Computed values

ordered ZnS₀.₅Se₀.₅ (P3m1, trigonal) ((0001) in-plane biaxial strain of -4.5%) was studied in Stillinger-Weber (force field), where its volume equals 20.4 Å³ per atom.
Within SevenNet-l3i5 (machine-learned potential), HfTi2N3 (C2/m) is found to have a volume of 10.3 Å³ per atom.
ZnSiSb₂ (P3m1, trigonal) (+1.2% axial strain in the [0001] direction) was studied in PBE, where its volume equals 28.8 Å³ per atom.
Within PBE, PbZn₃Te₄ (P3m1, trigonal) is found to have a volume of 33.4 Å³ per atom.
Within PBE, Y₂InGaO₆ (P6̄m2, hexagonal) is found to have a volume of 13.6 Å³ per atom.
SrCaRu₂O₆ (P4/mmm, tetragonal) (at 4 gigapascals) was studied in MACE-MPA-0 (machine-learned potential), where its volume equals 12.1 Å³ per atom.
Within PET-OMat-S (machine-learned potential), YAu₂ (I4/mmm, tetragonal) is found to have a volume of 21.2 Å³ per atom.
SrPbZrTiO₆ (P4mm, tetragonal) was studied in PBEsol, where its volume equals 13.2 Å³ per atom.
rock-salt TiN was studied in optB88-vdW, where its volume equals 9.6 Å³ per atom. As measured, TiN (Fm-3m) has a volume of 9.51 Å³/atom (diffraction).
Within SevenNet-0 (machine-learned potential), Li₂TaNbO₆ (C2, monoclinic) ((100) in-plane biaxial strain of +2%) is found to have a volume of 12.9 Å³ per atom.
Within PBE, ordered Sn₁.₅Ge₀.₅C (P3m1, trigonal) (at 4 gigapascals) is found to have a volume of 19.4 Å³ per atom.
Within PBE, BaMnAu₂ (P4/mmm, tetragonal) is found to have a volume of 23.5 Å³ per atom.
Within PW91, monoclinic Cu₂SnS₃ is found to have a volume of 20.8 Å³ per atom. In experiments on Cu2SnS3 (Cc), the volume is 20.06 Å³/atom (293 K, diffraction).
BaPbTi₂O₆ (Pmm2, orthorhombic) ((001) in-plane biaxial strain of -1.5%) was studied in PBEsol, where its volume equals 12.7 Å³ per atom.
ordered Ba₀.₅Sr₀.₅O (P4/mmm, tetragonal) (at 3 gigapascals) was studied in PET-OMAD-S (machine-learned potential), where its volume equals 18.4 Å³ per atom.
Within revPBE+D3(BJ), ordered Cd₀.₂₅Mg₀.₇₅F₂ (C2/m, monoclinic) is found to have a volume of 12.6 Å³ per atom.